{"compound": "rhombohedral Cd2GeSiO6", "space_group": "R3, no. 146", "method": "HSE06@PBE", "calculated E_gap [eV]": 3.67}
{"compound": "rhombohedral ZnSnN2", "space_group": "R3m, no. 160", "system": "under biaxial strain of +2.25% in the (11-20) plane", "method": "PBE", "calculated E_gap [eV]": 0.00}
{"compound": "monoclinic LiNbO3", "space_group": "C2/m, no. 12", "method": "PBE", "calculated E_gap [eV]": 3.67, "observed": "LiNbO3 (R3c): optical gap 3.9 eV (single crystal)"}
{"compound": "tetragonal Sr2CuO4", "space_group": "I4/mmm, no. 139", "system": "-1.5% axial strain in the [001] direction", "method": "vdW-DF", "calculated E_gap [eV]": 0.00}
{"compound": "CdZnO2", "space_group": "P3m1", "system": "+1% uniaxial strain along [0001]", "method": "PBE+D3(BJ)", "remark": "doubtful: so small a gap may close between the k-points", "calculated E_gap [eV]": 0.03}
{"compound": "hexagonal Mn6IrPt", "space_group": "P-6m2, no. 187", "method": "LDA", "calculated E_gap [eV]": 0.00}
{"compound": "rhombohedral HfSiC2", "space_group": "R3m, no. 160", "method": "HSE06@PBE", "calculated E_gap [eV]": 2.06}
{"compound": "trigonal Bi3Te2Se", "space_group": "P3m1, no. 156", "system": "-4.5% axial strain in the [1-100] direction", "method": "HSE06", "calculated E_gap [eV]": 0.00}
{"compound": "monoclinic Co2Ag3Cu", "space_group": "P2/m, no. 10", "system": "sheared by +1.5% between the [100] and [010] axes", "method": "PBEsol", "calculated E_gap [eV]": 0.00}
{"compound": "hexagonal close-packed Ni", "system": "under biaxial strain of +3% in the (0001) plane", "method": "revPBE", "calculated E_gap [eV]": 0.00, "observed": "unstrained Ni (Fm-3m): band gap 0 eV (a metal, no gap)"}
{"compound": "bixbyite Y2O3", "system": "under biaxial strain of -2% in the (001) plane", "method": "HSE06@PBE", "calculated E_gap [eV]": 5.84, "observed": "unstrained Y2O3 (cubic, Ia-3): band gap 5.6 eV"}
{"compound": "double perovskite Ba2MgMoO6", "method": "MS2", "calculated E_gap [eV]": 2.34, "observed": "band gap 2.7 eV (powder, diffuse reflectance)"}
{"compound": "PbWO5", "space_group": "Pmm2", "system": "at 8 GPa", "method": "LDA", "remark": "doubtful: the gap is so narrow that the bands may be crossed or inverted", "calculated E_gap [eV]": 0.13}
{"compound": "hexagonal NaCl", "space_group": "P63mc, no. 186", "system": "keeping the AgCl lattice", "method": "PBE", "calculated E_gap [eV]": 5.29, "observed": "unstrained NaCl (NaCl structure, Fm-3m): band gap 8.5 eV (approximate value)"}
{"compound": "orthorhombic ordered Ge0.25Si0.75O2", "space_group": "Immm, no. 71", "method": "GW (G0W0 from PBE)", "calculated E_gap [eV]": 6.59}
{"compound": "SnO2", "space_group": "P3221", "method": "HSEsol", "calculated E_gap [eV]": 3.32, "observed": "SnO2 (P42/mnm): band gap 3.6 eV (300 K, optical)"}